formula	space group	case	functional	result	experimental value
BaPb3Te4	Cmmm, no. 65	-	r2SCAN+rVV10	volume 36.5 Å³/atom	-
HfSnO4	P2/c, no. 13	-	MPB, on r2SCAN with the gap of HSE06	least pitch of two waveguides at 532 nm 947 nm	-
K2BaSnTe4	I-42m, no. 121	-	HSE06	theoretical band gap 1.64 eV	-
CoPdP	P4/nmm, no. 129	-	r2SCAN	formation energy -0.53 eV/atom	-
zinc-blende Ge0.5Si0.5	-	-	r2SCANh	net magnetic moment 0.00 μB/atom	-
α-magnesium sulphate	-	-	r2SCAN+U+rVV10	bulk modulus 81 GPa	bulk modulus = 64.11 GPa (neutron powder diffraction to 6.4 GPa at room temperature)
titanium diantimonide (TiSb2)	I4/mcm, no. 140	(211) slab	r2SCAN	surface energy 0.95 J/m2	-
lanthanum hafnium oxide pyrochlore	-	-	LDA, of the electrons alone, at long wavelengths	refractive index 2.173; birefringence 0.000	-